Q: What does HSE06 give for Sc4TiO4 (I4/m) (on the lattice of Sc4TiN4)?
A: The electronic DOS in a window of about ±0.2 eV centered on the Fermi energy is 0.511 states/eV per atom.

Q: What does HSE03 give for InCdAs2 (P2/m)?
A: The electronic DOS in a window of about ±0.2 eV centered on the Fermi energy is 0.351 states/eV per atom and the mean Fermi velocity ⟨vF⟩ is 7.513 10⁵ m/s.

Q: What does r2SCAN-L give for monoclinic AuGeAs₂ (C2/m, no. 12) (under an applied pressure of 20 GPa)?
A: The electronic DOS in a window of about ±0.2 eV centered on the Fermi energy is 0.322 states/eV per atom.

Q: What does HSEsol give for AgTaSe3 (Cmcm)?
A: The electronic DOS in a window of about ±0.2 eV centered on the Fermi energy is 0.020 states/eV per atom.

Q: What does r2SCAN give for hexagonal LaNiCuSi (P6₃mc, no. 186) (lattice parameters set to SrNiCuSi values)?
A: The electronic DOS in a window of about ±0.2 eV centered on the Fermi energy is 0.702 states/eV per atom.

Q: What does HSE06 give for hexagonal ZrNiGe (P6₃mc, no. 186)?
A: The electronic DOS in a window of about ±0.2 eV centered on the Fermi energy is 0.202 states/eV per atom.

Q: What does PBEsol give for tetragonal RuAl (I4₁/amd, no. 141)?
A: The electronic DOS in a window of about ±0.2 eV centered on the Fermi energy is 0.912 states/eV per atom, the mean Fermi velocity ⟨vF⟩ is 3.342 10⁵ m/s, the direction-averaged ωp is 4.987 eV, the basal-plane Drude plasma energy ħω_p is 5.427 eV, the bare c-axis plasma frequency ωp,c is 3.963 eV and the bulk resistivity × MFP, directional mean is 8.438 10⁻¹⁶ Ω m².

Task: estimate the LDA result for hexagonal YNiSi (P6₃/mmc, no. 194).
Answer: electronic DOS in a window of about ±0.2 eV centered on the Fermi energy 0.957 states/eV per atom

Q: What does LDA give for MgCdInBi (Pmmm) (-0.8% uniaxial strain along [001])?
A: The electronic DOS in a window of about ±0.2 eV centered on the Fermi energy is 0.409 states/eV per atom, the mean Fermi velocity ⟨vF⟩ is 9.507 10⁵ m/s, the E_strained − E_unstrained is 0.249 meV atom⁻¹ and the uniaxial stress (tension positive) is -0.361 GPa.

Q: What does r2SCAN give for MgLaAg2Al (I-4m2)?
A: The electronic DOS in a window of about ±0.2 eV centered on the Fermi energy is 0.773 states/eV per atom.

Q: What does HISS give for CuAl2-type In₂Cu (I4/mcm, no. 140)?
A: The electronic DOS in a window of about ±0.2 eV centered on the Fermi energy is 0.259 states/eV per atom.

Task: estimate the r2SCAN result for tetragonal CuCo₂Al₃ (P4/mmm, no. 123).
Answer: electronic DOS in a window of about ±0.2 eV centered on the Fermi energy 0.372 states/eV per atom

Task: estimate the PBEsol result for monoclinic Sc₄CSeS₂ (P2/m, no. 10).
Answer: electronic DOS in a window of about ±0.2 eV centered on the Fermi energy 0.325 states/eV per atom, G_VRH 76.64 GPa, Hill-averaged Young's modulus 187.1 GPa, ν_VRH 0.221, polycrystalline P-wave velocity 7.148 km/s and polycrystalline transverse sound velocity 4.280 km/s

Task: estimate the mBEEF result for trigonal PdNi₂InSb (P3m1, no. 156) (under an applied pressure of 7.5 GPa).
Answer: electronic DOS in a window of about ±0.2 eV centered on the Fermi energy 0.460 states/eV per atom

Q: What does MS2 give for LiBaTlSb2 (I-4m2)?
A: The electronic DOS in a window of about ±0.2 eV centered on the Fermi energy is 0.196 states/eV per atom.

As measured, Pd (Fm-3m) has a plasma energy of 5.46 eV (Drude fit by eye to infrared optical constants).
Q: What does r2SCAN give for fcc Pd?
A: The electronic DOS in a window of about ±0.2 eV centered on the Fermi energy is 2.169 states/eV per atom, the mean Fermi velocity ⟨vF⟩ is 2.900 10⁵ m/s, the direction-averaged ωp is 7.279 eV and the bulk resistivity × MFP, directional mean is 4.497 10⁻¹⁶ Ω m².

Task: estimate the r2SCAN result for hexagonal NiPdP (P6̄2m, no. 189).
Answer: electronic DOS in a window of about ±0.2 eV centered on the Fermi energy 0.621 states/eV per atom

Q: What does HSE06 give for monoclinic InGa₃NSb₃ (Cm, no. 8)?
A: The electronic DOS in a window of about ±0.2 eV centered on the Fermi energy is 0.315 states/eV per atom.

Q: What does LDA give for tetragonal AuSn₂In (P4/mmm, no. 123)?
A: The electronic DOS in a window of about ±0.2 eV centered on the Fermi energy is 0.378 states/eV per atom and the mean Fermi velocity ⟨vF⟩ is 12.00 10⁵ m/s.

Q: What does HSE06 give for cubic LaYInZn (F4̄3m, no. 216)?
A: The electronic DOS in a window of about ±0.2 eV centered on the Fermi energy is 0.580 states/eV per atom and the mean Fermi velocity ⟨vF⟩ is 4.047 10⁵ m/s.

Task: estimate the WC result for orthorhombic InGaB₂P₄ (Amm2, no. 38).
Answer: electronic DOS in a window of about ±0.2 eV centered on the Fermi energy 0.018 states/eV per atom

Q: What does HSE06 give for tetragonal LaAu₂Zn₂ (I4/mmm, no. 139)?
A: The electronic DOS in a window of about ±0.2 eV centered on the Fermi energy is 0.487 states/eV per atom.

Task: estimate the HISS result for rhombohedral Sn₃S₂SeTe₃ (R3, no. 146).
Answer: electronic DOS in a window of about ±0.2 eV centered on the Fermi energy 0.168 states/eV per atom

Q: What does PBEsol give for cubic MnFePtGa (F4̄3m, no. 216)?
A: The electronic DOS in a window of about ±0.2 eV centered on the Fermi energy is 0.665 states/eV per atom, the mean Fermi velocity ⟨vF⟩ is 1.823 10⁵ m/s, the spin polarisation in the vicinity of the Fermi level is 71.28 %, the G_VRH is 64.13 GPa, the Hill-averaged Young's modulus is 174.9 GPa and the stiffness matrix element C11 is 245.5 GPa.

Q: What does PBEsol give for orthorhombic RuIr₅ (Cmmm, no. 65) (biaxially strained by +2% in the (001) plane)?
A: The electronic DOS in a window of about ±0.2 eV centered on the Fermi energy is 0.899 states/eV per atom, the E_strained − E_unstrained is 22.49 meV atom⁻¹ and the average in-plane normal stress (+ tensile, − compressive) is 12.46 GPa.

Q: What does revTPSS give for hexagonal AuPd (P6̄m2, no. 187) (lattice parameters set to PtPd values)?
A: The electronic DOS in a window of about ±0.2 eV centered on the Fermi energy is 0.557 states/eV per atom and the mean Fermi velocity ⟨vF⟩ is 5.965 10⁵ m/s.

Task: estimate the r2SCAN+SOC result for trigonal WMo₅N₃ (P3m1, no. 156).
Answer: electronic DOS in a window of about ±0.2 eV centered on the Fermi energy 0.523 states/eV per atom

Q: What does PBEsol give for orthorhombic MoPt (Pmma, no. 51)?
A: The electronic DOS in a window of about ±0.2 eV centered on the Fermi energy is 0.721 states/eV per atom, the mean Fermi velocity ⟨vF⟩ is 3.758 10⁵ m/s, the direction-averaged ωp is 5.120 eV and the bulk resistivity × MFP, directional mean is 9.052 10⁻¹⁶ Ω m².

Q: What does PBEsol give for tetragonal CoNiHg₂ (P4/mmm, no. 123) (remark: not the ground state; doubtful: it relaxed to a cell whose proportions differ from the given one's by over 8%)?
A: The electronic DOS in a window of about ±0.2 eV centered on the Fermi energy is 1.301 states/eV per atom, the mean Fermi velocity ⟨vF⟩ is 2.377 10⁵ m/s, the spin polarisation in the vicinity of the Fermi level is -54.82 %, the G_VRH is 36.11 GPa, the Hill-averaged Young's modulus is 99.92 GPa and the stiffness matrix element C11 is 157.2 GPa.

Q: What does LDA give for AuAl (Pm-3m) (on the lattice of PdAl)?
A: The electronic DOS in a window of about ±0.2 eV centered on the Fermi energy is 0.279 states/eV per atom and the mean Fermi velocity ⟨vF⟩ is 10.82 10⁵ m/s.

Task: estimate the vdW-DF-cx result for Au3Si (Pm-3m).
Answer: electronic DOS in a window of about ±0.2 eV centered on the Fermi energy 0.353 states/eV per atom and mean Fermi velocity ⟨vF⟩ 8.123 10⁵ m/s

Task: estimate the r2SCAN+SOC result for trigonal BaSi₂ (P3̄m1, no. 164) ((112̄0)-plane biaxial strain: -2.25%, cell clamped out of plane).
Answer: electronic DOS in a window of about ±0.2 eV centered on the Fermi energy 0.316 states/eV per atom, mean Fermi velocity ⟨vF⟩ 5.776 10⁵ m/s, E_strained − E_unstrained 10.79 meV atom⁻¹ and average in-plane normal stress (+ tensile, − compressive) -3.162 GPa